First-principles data

With GGA-PBEsol, we obtain for hexagonal Fe2SeTe (space group P-6m2, No. 187) (uniaxial strain ε = +3% along [1-100]) an average volume per atom of 16.3 A^3/atom.
With GGA-PBEsol, we obtain for hexagonal Cu4S2TeSe (space group P-6m2, No. 187) an average volume per atom of 16.2 A^3/atom.
With MACE-MPA-0 (machine-learned potential), we obtain for tetragonal RuFeGa2 (space group P4/mmm, No. 123) (under an applied pressure of 6 GPa) an average volume per atom of 13.0 A^3/atom.
With r²SCAN, we obtain for orthorhombic iron diboride (space group Pnma, No. 62) (-1% equibiaxial strain in (010)) an average volume per atom of 7.0 A^3/atom. Experimentally, unstrained FeB2 (P6/mmm) has a volume of 8.12 Å³/atom (diffraction).
Calculations on fcc silver with revPBE yield an average volume per atom of 18.4 A^3/atom. When it is measured, the volume is 17.06 Å³/atom (diffraction).
Calculations on cubic NaSn3 (space group Pm-3m, No. 221) (uniaxial strain ε = +1.2% along [001]) with r²SCAN yield an average volume per atom of 26.2 A^3/atom.
Calculations on YScO3 (space group P63/mmc) with SevenNet-0 (machine-learned potential) yield an average volume per atom of 13.9 A^3/atom.
Calculations on hexagonal NbSeTe (space group P63mc, No. 186) with rev-vdW-DF2 yield an average volume per atom of 24.5 A^3/atom.
With PET-OMat-S (machine-learned potential), we obtain for tetragonal ThAu2Al2 (space group P4/nmm, No. 129) an average volume per atom of 20.4 A^3/atom.
With SevenNet-0 (machine-learned potential), we obtain for HfNbO4 (space group P-4m2) (at 5 GPa) an average volume per atom of 10.9 A^3/atom.
With PET-OMat-S (machine-learned potential), we obtain for Fe3CoNi2 (space group P3m1) an average volume per atom of 10.6 A^3/atom.
Calculations on orthorhombic NbW3Se8 (space group Imm2, No. 44) with GFN1-xTB (tight binding) yield an average volume per atom of 18.5 A^3/atom.